DFT results

BaAgSeF (No. 129) (+2% uniaxial deformation along [100]) was studied in HSE06, where its lattice constant c equals 9.403 Å, its density equals 6.245 g/cm³, its mean distance to the nearest neighbour equals 2.705 Å, its shortest distance from Ba to its first shell of neighbours equals 2.643 Å, its longest distance from Ba to its first shell of neighbours equals 2.673 Å and its mean transverse strain equals -0.615 %.

CaCuIn2 (No. 63) (at p = 1 GPa) was studied in PBEsol, where its density of states within about 0.2 eV of the Fermi level equals 0.300 states/eV per atom.

TaCu5 (No. 189) was studied in N12, where its density of states within about 0.2 eV of the Fermi level equals 0.427 states/eV per atom.

Within AM05, MgCdSSe (No. 156) (at p = 1.5 GPa) is found to have a mean electron effective mass of 0.17 electron masses.

LiCuAl2S4 (No. 82) was studied in r2SCAN+D4 (remark: doubtful), where its hole mass (harmonic mean over directions) equals 1.567 m_e.

Within r2SCAN, NbMoSi4 (No. 12) (at p = 4.5 GPa) is found to have a lowest optical phonon at the zone centre (negative if imaginary) of 204.9 cm⁻¹.

Within TASK, Pb2GeSSe2 (No. 107) (fixed Pb2SnSSe2 cell) is found to have a calculated smallest direct gap of 1.557 eV.

Within PBEsol, α-gallium(III) nitride (under biaxial strain of -1% in the (10-10) plane) (remark: without LO-TO splitting) is found to have a highest zone-center phonon frequency of 694 cm⁻¹. Experiment gives unstrained GaN (P63mc) a highest zone-centre phonon of 692 cm⁻¹ (300 K, inelastic x-ray scattering).

Within HISS, GaB2P2Sb (No. 156) is found to have a transverse speed of sound in a polycrystal of 4.544 km/s and an elastic Debye temperature of 587.8 K.

Within PBEsol, RbNbS2 (P-6m2) is found to have an elastic constant C13 of 33.08 GPa, an elastic constant C33 of 171.9 GPa, an elastic constant C44 of 42.93 GPa, a Poisson's ratio (Hill average) of 0.240, a longitudinal speed of sound in a polycrystal of 5.330 km/s and a transverse speed of sound in a polycrystal of 3.118 km/s.

ZrCu2Sn (No. 194) was studied in HSE06, where its calculated band gap equals 0.00 eV.

Within r2SCAN, wurtzite aluminum antimonide (No. 186) (under biaxial strain of -1.5% in the (0001) plane) is found to have a strain normal to the (0001) plane of 0.671 %.

Within HSE06, Fe2Co (No. 139) (at p = 8 GPa) is found to have a net magnetic moment of 2.58 μB per atom.

Within HSE06, wurtzite indium(III) phosphide (-0.75% uniaxial deformation along [1-100]) is found to have a calculated band gap of 1.45 eV. Measurements on InP (P63mc) find a band gap of 1.42 eV (nanostructure, 300 K, photoluminescence).

Mg2Si (Fm-3m) was studied in PBEsol+D3(BJ) (remark: without LO-TO splitting), where its highest zone-center phonon frequency equals 301 cm⁻¹. In the lab, it shows a highest zone-centre phonon of 266.9 cm⁻¹ (300 K, infrared-active TO mode).

Within HSE06, Sc2InGaN4 (Cmmm) (+2.4% biaxial strain in the (100) plane) is found to have a calculated smallest direct gap of 1.225 eV.

Within HISS, Fe2P-type Pt2Ge is found to have a volume of 15.1 Å³ per atom.

Within BEEF-vdW, La2YF3At6 (No. 8) is found to have a formation energy of -2.45 eV per atom.

Within HSE12, BaCu2O3 (No. 65) is found to have a calculated band gap of 0.00 eV.

Within HSE06, LaMo2Si2C (P4/mmm) (remark: without LO-TO splitting) is found to have a highest zone-center phonon frequency of 523 cm⁻¹.

Within PET-OMat-S (machine-learned potential), TaAgZn2 (P4mm) is found to have a lowest optical phonon at the zone centre (negative if imaginary) of 87.88 cm⁻¹.

Within PBEsol, Cd3ZnTe4 (I-42m) is found to have a calculated band gap of 0.75 eV.

In6N2P3As (P3m1) was studied in r2SCAN, where its lowest optical phonon at the zone centre (negative if imaginary) equals 31.34 cm⁻¹.

Within HSE06, Hf4C3N (P4/mmm) is found to have a density of states within about 0.2 eV of the Fermi level of 0.143 states/eV per atom.

MgZrCo (No. 63) (at p = 3 GPa) was studied in r2SCAN, where its density of states within about 0.2 eV of the Fermi level equals 0.624 states/eV per atom.

Y3Li2Ag (No. 123) was studied in r2SCAN, where its resistivity at 300 K equals 28.8 μΩ cm.

Within TASK, ZrMoCN (No. 157) is found to have a calculated band gap of 0.00 eV.

Within GAM, Cu2CdSnTe4 (No. 121) is found to have a lowest optical phonon at the zone centre (negative if imaginary) of 42.80 cm⁻¹.

Within PBEsol, AlBNP (No. 26) (under biaxial strain of +1% in the (001) plane) is found to have an energy relative to the unstrained cell of 2.377 meV/atom and a mean in-plane stress, positive in tension of 3.293 GPa.

Within LAK, Hf2Cu2Si2AsP (No. 99) is found to have a volume of 15.7 Å³ per atom.

Within PBEsol, CdZnSeTe (No. 160) (under biaxial strain of +1.6% in the (10-10) plane) is found to have an energy relative to the unstrained cell of 3.312 meV/atom and a mean in-plane stress, positive in tension of 1.296 GPa.

Within HSE06, Pd5Zn2Cu (No. 139) is found to have a calculated band gap of 0.00 eV.